When GaScO3 in #167 is calculated with MACE-MPA-0 (machine-learned potential), the elastic constant C44 is 62.90 GPa, the VRH Poisson's ratio is 0.292, the isotropic aggregate V_P is 7.029 km s⁻¹, the polycrystalline transverse sound velocity is 3.810 km s⁻¹ and the Debye temperature (elastic) is 552.9 K.
When VMoSe3Te in #156 is calculated with LDA (remark: doubtful: it includes the strain energy of another functional's geometry), the ΔH_f is -0.58 eV per atom.
When LaIr3 in #166 is calculated with PBEsol, the DOS within ~0.4 eV of E_F is 0.887 states/eV per atom.
When Mn3HgSeSTe2 in #156 is calculated with MACE-MPA-0 (machine-learned potential), the Hill-averaged shear modulus G_H is 13.26 GPa, the Young's modulus (Voigt–Reuss–Hill average) is 35.65 GPa, the elastic constant C11 is 58.76 GPa, the elastic constant C12 is 31.82 GPa, the elastic constant C13 is 25.07 GPa and the elastic constant C33 is 60.77 GPa.
We ran LDA on WMo2S4Se2 in #8 (-1.5% [010] uniaxial strain) and found that its calculated band gap is 0.76 eV.
When brannerite-type cadmium metavanadate ((010) plane strained biaxially by +3%) is calculated with AM05, the V/N is 12.3 Å³/atom. Experimentally, unstrained CdV2O6 (C2/m) has a volume of 12.01 Å³/atom (diffraction).
When PbCaSn2O6 in P4/mmm (at 8 GPa) is calculated with PBE, the calculated smallest direct gap is 2.767 eV.
When stibiocolumbite (SbNbO4) is calculated with r2SCAN, the lattice parameter a is 5.565 angstrom, the lattice constant b is 4.937 angstrom, the unit cell dimension c is 11.91 angstrom, the ρ_calc is 5.657 g/cm³, the mean distance to the closest neighbouring atom is 1.921 angstrom and the minimum distance from Sb to its nearest neighbors is 2.016 angstrom. Measurements on it find a = 5.557, b = 4.932, c = 11.795 Å (diffraction, on the paper's own axes) and a density of 5.68 g/cm³ (stibiocolumbite, calculated from unit cell, X-ray).